First-principles data

r2SCAN+rVV10 predicts that Cu3SF in No. 1 has a formation enthalpy of -0.63 eV/atom.
r2SCAN+U gives VSi2B2O8 in No. 147 a modulus of rigidity (G) of 92 GPa and an E of 233 GPa.
r2SCAN+U predicts that the cobalt platinum gallium oxide CoPtGa2O6 in No. 60 has a cell volume per atom of 10.6 A^3/atom.
r2SCAN gives Si3O4 in No. 3 a cell volume per atom of 14.0 A^3/atom.
r2SCAN+rVV10 predicts that GaNbSbO5 in No. 2 has a cell volume per atom of 12.6 A^3/atom.
r2SCAN+rVV10 gives the titanium iridium oxide TiIr2O6 in No. 4 (spin-restricted) a density of 9.26 g cm⁻³, a cohesive energy of the solid of 5.90 eV/atom and a Fermi-level density of states of 0.323 per eV per atom.
r2SCAN gives the (110) surface plane of Ga8BiAs6N in No. 216 a surface energy per unit area of 0.42 J/m^2.
r2SCAN+U predicts that spinel CdCr2O4 in Fd-3m has a cell volume per atom of 11.5 A^3/atom. Experimentally, it has a volume of 11.34 Å³/atom (diffraction).